Simulation summary

Bi2O2Se (space group I4/mmm) / PBEsol / mean atomic volume: 18.2 Å³ per atom [measured: volume 18.49 Å³/atom (diffraction)]
FeNi2Pt (space group Pmmm) / SevenNet-l3i5 (machine-learned potential) / mean atomic volume: 12.4 Å³ per atom